compound  symmetry  system  method  remark  result  experiment
zinc monoxide  P3m1  -  HSE06  -  atomic volume 12 Å³ per atom  ZnO (P63mc): volume = 11.90 Å³/atom (298 K, diffraction)
YInSi2O7  C2  -  mBJ  -  effective mass of electrons 0.57 m_e  -
rock-salt ScS  Fm-3m  +3.6% uniaxial strain along [110]  r2SCAN-L  -  mean density of states in a window of roughly ±0.2 eV centred on E_F 0.543 states/eV per atom; mean Fermi velocity ⟨v_F⟩ 6.865 10⁵ m/s; elastic strain energy 8.259 meV per atom; applied uniaxial stress (σ > 0 for tension) 4.141 GPa  -
Pb6CdSTe6  R3m  -  r²SCAN  without LO-TO splitting  highest-frequency Γ mode without LO–TO splitting 189 1/cm  -
TaRuAs  F-43m  +3% biaxial strain in the (111) plane, other dimensions held  B3PW91  -  calculated E_gap 1.3 eV  -
KScC2O6  R-3  -  vdW-DF2  -  frequency of the lowest Γ-point optical mode (negative values denote imaginary frequencies) 115.0 1/cm  -
Ti2V2CN3  Cmmm  -  PET-OMat-S (machine-learned potential)  -  G_VRH 164.8 GPa; Young's modulus (Voigt–Reuss–Hill average) 410.7 GPa; Poisson's ratio (Voigt–Reuss–Hill average) 0.246; polycrystalline P-wave velocity 9.347 km/s; transverse acoustic velocity v_T in polycrystalline form 5.423 km/s; Θ_D (elastic) 851.3 K  -
As2OSe2  P21  -  r2SCAN+D4  -  directionally averaged hole effective mass (harmonic mean) 0.252 m_e  -
Ti2VGeSi5  C2  -  PET-MAD-S 1.6 (machine-learned potential)  without LO-TO splitting  highest-frequency Γ mode without LO–TO splitting 381 1/cm  -
In2TeS4  C2/m  -2.25% biaxial strain in the (001) plane  rVV10  -  elastic strain energy 4.070 meV per atom; mean in-plane normal stress in the tension-positive convention -1.100 GPa  -
AgCuVSO3  P1  -  HSE06  -  formation energy -1.1 eV per atom  -
CuPt3  P4/mmm  -  r²SCAN  doubtful  mean density of states in a window of roughly ±0.2 eV centred on E_F 1.315 states/eV per atom; mean Fermi velocity ⟨v_F⟩ 3.573 10⁵ m/s  -